DFT results

- Fe2 Ni1 Pd1(100) surface [#139], slab thickness = 9.0 Å: HSE06 (remark: doubtful: it includes the strain energy of another functional's geometry) surface formation energy 1.85 J/m²
- Al2 Ni1, (100)-oriented slab, t_film ≈ 8 Å, surface ∥ parent {100}_tet: HSE06 DOS within ~0.2 eV of EF 0.191 states/eV per atom
- A15 Nb3Au, Rh_Au center, 1 in every 8 substituted: PBEsol ΔE_sub -0.61 eV
- Ba2SrAu6 [P-31m], neutral Sr-on-Ba antisite, 27-atom cell, from the pure elements: r²SCAN formation enthalpy 0.09 eV
- Fe1 O3 Sr2(001) surface [#71], slab thickness = 12.4 Å: PBEsol+DMFT theoretical VBM–CBM gap 1.68 eV
- Pt1 Rh2 [#139]: PBEsol bulk elastic modulus 294 GPa [measured: Rh0.66Pt0.33 (fcc solid solution, Fm-3m): bulk modulus = 259 GPa (300 K, synchrotron XRD in diamond anvil cell)]
- Ru5 Ta1(10-10) surface [#189], slab thickness = 16.4 Å: AM05 work function φ 4.25 eV
- Ge1 Sc1 [#63], As_Ge center, 12.5% As substitution: r²SCAN unit-cell parameter a 3.953 Å, b-axis lattice constant 10.12 Å, unit cell dimension c 3.812 Å, ⟨d⟩ from the doped site to its 9 NNs 2.822 Å, per-atom volume change ΔV/V0 0.073 %
- Si1 Ta3(110) surface [#82], slab thickness = 14.4 Å: SevenNet-0 (machine-learned potential) surface formation energy 2.30 J/m²
- Al2 La3 Mg1 [#123], Ni_Al center, 1 in every 8 substituted: PBEsol DOS within ~0.4 eV of EF 0.804 states/eV per atom
- CdI2-type SiS2, Ru_Si center, 1 in every 9 substituted: PET-OMat-S+D3(BJ) (machine-learned potential) ΔE_sub 1.28 eV
- Ga4 Y3 Zn4 [#12]: PBEsol DOS within ~0.4 eV of EF 0.276 states/eV per atom
- Hf1 Mg1 O3 [#148], Hf_i⁰ center, 40 atoms per supercell: HSE06 theoretical largest energy gap near the Fermi level 4.698 eV, theoretical energy of the lowest unoccupied state relative to the highest occupied state 0.000 eV, net magnetic moment of the simulation cell (spin only) 2 μB
- BiAlO3, (001) film, about 10 Å thick (on the ordered crystal's own axes), with Y for the outermost Bi: r²SCAN conduction band minimum below the vacuum level 2.46 eV
- Sr8Ag [I4/mmm], (100) surface, 13.7 Å film: r²SCAN DOS within ~0.2 eV of EF 1.282 states/eV per atom
- CaHgO2 [P63/mmc], (11-20) surface, 3.6 Å film: PBEsol surface formation energy 0.50 J/m²
- Ce4 O3 S5 [#215]: SevenNet-0 (machine-learned potential) maximum zone-centre phonon frequency ω_max of the modelled cell 329.6 cm⁻¹
- Al1 O3 V1 [#11]: r²SCAN (remark: not the ground state; doubtful) directional harmonic mean hole mass ⟨1/mh*⟩⁻¹ 2.899 m_e
- Au8 Rh1(110) surface [#139], slab thickness = 12.1 Å: r²SCAN work function φ 5.14 eV
- In1 Mg3 Zn2(110) surface [#123], slab thickness = 9.2 Å: r²SCAN surface formation energy 0.76 J/m²
- Ag1 Al3 Cu1 Pt1 [#25], Mn_Cu center, 1 in every 4 substituted: HISS DOS within ~0.4 eV of EF 0.340 states/eV per atom, spin polarization near the Fermi level -2.46 %, net magnetic moment of the simulation cell (spin only) 4.082 μB, maximum atom-resolved spin moment 4.274 μB
- Fe2Co3Ni2, (100) film, about 8 Å thick (on the ordered crystal's own axes): HSE06 work function φ 3.89 eV
- ordered Sc0.375Ga0.375Al0.25N [#81], V_Al⁰ center (site 1 of 2), 32 atoms per supercell: AM05 net magnetic moment of the simulation cell (spin only) 0.999 μB, maximum atom-resolved spin moment 0.149 μB
- MgZnBi [C2/m], sheet, 3 layers: r2SCAN+D3(BJ) theoretical VBM–CBM gap 0.00 eV